{"formula": "monoclinic Cu2InAlO4", "sg": "P2/m", "case": "+1.5% [010] uniaxial strain", "xc": "SevenNet-0+D3(BJ) (machine-learned potential)", "V/N [Å3/atom]": 12.0}
{"formula": "hexagonal K2Zn3N2Te", "sg": "P6/mmm", "case": "at p = 1.5 GPa", "xc": "DFT (LDA)", "unit cell dimension a [Å]": 6.119, "length of lattice vector c [Å]": 5.626, "mass density [g/cc]": 3.914, "⟨dNN⟩ [Å]": 2.249, "shortest Te–neighbor distance in the first coordination shell [Å]": 3.533, "longest Te bond length in the first coordination shell [Å]": 3.533}
{"formula": "tetragonal SrCaZr2O6", "sg": "P4/mmm", "xc": "DFT-PBE", "conduction-band effective mass [mₑ]": 0.52}
{"formula": "rhombohedral LaYAl2O6", "sg": "R32", "case": "(0001)-plane biaxial strain: +0.8%", "xc": "DFT-PBEsol", "unit cell dimension a [Å]": 5.357, "length of lattice vector c [Å]": 12.81, "mass density [g/cc]": 5.909, "⟨dNN⟩ [Å]": 1.994, "shortest Y–neighbor distance in the first coordination shell [Å]": 2.284, "longest Y bond length in the first coordination shell [Å]": 2.284}
{"formula": "monoclinic MgHg3Ge2Se8", "sg": "C2", "case": "(001)-plane biaxial strain: +1.6%", "xc": "PBEsol+D3(BJ)", "conduction-band effective mass [mₑ]": 0.06}
{"formula": "Mg2SSe", "sg": "P-4m2", "xc": "PET-MAD-S 1.6 (machine-learned potential)", "remark": "without LO-TO splitting", "highest optical phonon frequency at Γ [cm⁻¹]": 329}
{"formula": "orthorhombic CrNbS4", "sg": "Cmmm", "xc": "DFT-PBEsol", "density of states within about 0.2 eV of the Fermi energy [states/eV per atom]": 0.508, "spin polarisation near the Fermi level [%]": 23.85, "maximum spin magnetic moment on a single atom [Bohr magnetons]": 2.234}
{"formula": "MgCdCl4", "case": "sheet, -1% uniaxial strain in its plane, at right angles to a shortest lattice vector", "xc": "DFT-PBEsol", "calculated electronic band gap [eV]": 4.33}
{"formula": "HfTi3Se5O3", "sg": "Pmm2", "case": "at 6 GPa", "xc": "MACE-MPA-0 (machine-learned potential)", "V/N [Å3/atom]": 18.2}
{"formula": "hexagonal InNbSe2Te2", "sg": "P-6m2", "xc": "r2SCAN+D3(BJ)", "density of states within about 0.2 eV of the Fermi energy [states/eV per atom]": 1.148}
{"formula": "TaNb3O8", "sg": "Pmmm", "xc": "DFT-r2SCAN", "density of states within about 0.4 eV of the Fermi energy [states/eV per atom]": 0.428}
{"formula": "monoclinic Ta3Nb2VN6", "sg": "Pm", "case": "(100)-plane biaxial strain: -2%", "xc": "PET-OMat-S (machine-learned potential)", "V/N [Å3/atom]": 10.4}
{"formula": "orthorhombic TiZrGe2", "sg": "Amm2", "case": "fixed TiTaGe2 cell", "xc": "DFT-PBEsol", "DOS at EF [states/eV per atom]": 0.872, "mean magnitude of the group velocity on the Fermi surface [10⁵ m/s]": 3.672}
{"formula": "TaSnS4", "sg": "Cmmm", "xc": "DFT-PBE", "density of states within about 0.2 eV of the Fermi energy [states/eV per atom]": 0.276}
{"formula": "In3GaTeSe3", "sg": "P3m1", "case": "-3.6% uniaxial strain along [1-100]", "xc": "PBE+D3(BJ)", "V/N [Å3/atom]": 28.9}
{"formula": "rhombohedral Ca2ZrHfO6", "sg": "R3m", "xc": "DFT-PBE", "conduction-band effective mass [mₑ]": 0.48}
{"formula": "AgLi2F3", "sg": "Immm", "case": "at 4.5 GPa", "xc": "HSE06+D3(BJ)", "calculated minimum vertical band gap [eV]": 4.666}
{"formula": "orthorhombic TiPdSi2", "sg": "Pmc21", "xc": "DFT-PBEsol", "longest Si bond length in the first coordination shell [Å]": 2.840}
{"formula": "orthorhombic Na5LiS6", "sg": "Amm2", "case": "at p = 1 GPa", "xc": "PET-OMat-S+D3(BJ) (machine-learned potential)", "remark": "without LO-TO splitting", "highest optical phonon frequency at Γ [cm⁻¹]": 458}
{"formula": "orthorhombic PbZr3C2Ge2", "sg": "Cmm2", "xc": "PET-MAD-S 1.6 (machine-learned potential)", "remark": "without LO-TO splitting", "highest optical phonon frequency at Γ [cm⁻¹]": 763}
{"formula": "rhombohedral ZrGeN2", "sg": "R-3m", "xc": "DFT-PBEsol", "V/N [Å3/atom]": 12.7}
{"formula": "hexagonal MoB2", "sg": "P63/mmc", "case": "at p = 4 GPa", "xc": "DFT-PBEsol", "relative change in volume ΔV/V0 [%]": -1.241}
{"formula": "monoclinic HfTiO4", "sg": "P21/m", "case": "(010)-plane biaxial strain: -1.2%", "xc": "DFT-PBE", "calculated electronic band gap [eV]": 3.19, "lab value": "HfTiO4 (orthorhombic, Pbcn): optical gap 3.42 eV (film, annealed, indirect allowed transition, XPS Hf:Ti 0.38:0.62, optical absorption)"}
{"formula": "orthorhombic Pb2ZrTiO6", "sg": "Pmm2", "case": "shear strain of +3% between the [001] and [100] directions", "xc": "DFT-PBE", "elastic strain energy [meV/atom]": 0.304, "σ_shear [GPa]": 0.543}
{"formula": "pre-perovskite PbTiO3", "sg": "I4/m", "case": "+2% uniaxial strain along [001], other dimensions held", "xc": "DFT-PBE", "⟨dNN⟩ [Å]": 1.933, "shortest Ti–neighbor distance in the first coordination shell [Å]": 1.777, "longest Ti bond length in the first coordination shell [Å]": 1.994}
{"formula": "NbSe2", "case": "two-dimensional crystal, isotropic in-plane strain of +0.75%", "xc": "MACE-MPA-0 (machine-learned potential)", "elastic strain energy [meV/atom]": 1.116, "avg. in-plane σ2D (tension > 0) [N/m]": 0.668}
{"formula": "cubic CsLiTa2O6", "sg": "Fm-3m", "xc": "DFT-PBEsol", "remark": "doubtful", "hole conductivity effective mass (directional harmonic mean) [mₑ]": 1.548}
{"formula": "C54 TiSi2", "sg": "Fddd", "case": "at p = 2.5 GPa", "xc": "PET-OMat-S (machine-learned potential)", "V/N [Å3/atom]": 13.9, "lab value": "TiSi2 (Fddd) at ambient pressure: volume 14.14 Å³/atom (diffraction)"}
{"formula": "MgBi2TiO6", "sg": "R-3", "case": "+1% biaxial strain in the (0001) plane", "xc": "SevenNet-0 (machine-learned potential)", "V/N [Å3/atom]": 13.0}
{"formula": "Cd3HgZn2Te6", "sg": "P3m1", "case": "at 6 GPa", "xc": "DFT-PBE", "unit cell dimension a [Å]": 4.357, "length of lattice vector c [Å]": 21.85, "mass density [g/cc]": 6.631, "⟨dNN⟩ [Å]": 2.663, "shortest Te–neighbor distance in the first coordination shell [Å]": 2.583, "longest Te bond length in the first coordination shell [Å]": 2.747}
{"formula": "monoclinic Al4As3Sb", "sg": "Cm", "case": "(010)-plane biaxial strain: +1%", "xc": "DFT-PBE", "longest As bond length in the first coordination shell [Å]": 2.544, "ε⊥ (normal to the (010) plane) [%]": -0.556}
{"formula": "Mn6SnGeC2", "sg": "P4/mmm", "xc": "DFT (LDA)", "density of states within about 0.2 eV of the Fermi energy [states/eV per atom]": 0.747, "spin polarisation near the Fermi level [%]": -40.52, "maximum spin magnetic moment on a single atom [Bohr magnetons]": 0.902}